calcium boride CaB12 [Fm-3m]; r²SCAN+rVV10; total magnetic moment per atom: 0.00 μB per atom
rhenium phosphide ReP4 [P-1]; r²SCAN; bulk modulus B_0: 167 GPa
lithium nickel ruthenium silicide LiNiRuSi [F-43m], (110) facet; r²SCAN (remark: on (110), O next to Li and Ni, H to Ru); H2O dissociated-state energy with the fragments next to each other (r2SCAN meta-GGA): -1.50 eV
zirconium tantalum carbide Zr2TaC2 [C2/m]; r²SCAN; bulk modulus B_0: 190 GPa
thallium telluride Tl2Te3 [Cc]; r²SCAN+rVV10; heat of formation: -0.18 eV atom⁻¹ [experimental value: Tl2Te3 (C2/c): formation enthalpy = -90.2 kJ/mol (at 298 K, by electromotive force measurements)]
Fe5SiB2(112) surface [I4/mcm]; r²SCAN; surface energy σ: 2.39 J/m^2
yttrium gallium oxide Y3GaO6 [Cmc21]; HSEsol; calculated band-gap energy: 5.48 eV [experimental value: band gap = 5.49 eV (powder, UV-visible absorption)]
ordered LiBr0.2Cl0.8 [R-3m]; TDDFT on the F centre (PBE0, in an embedded cluster); TDDFT ⟨E_abs⟩ of the F center: 3.37 eV; lowest F-center absorption energy (TDDFT): 2.97 eV; F-band splitting from TDDFT: 0.60 eV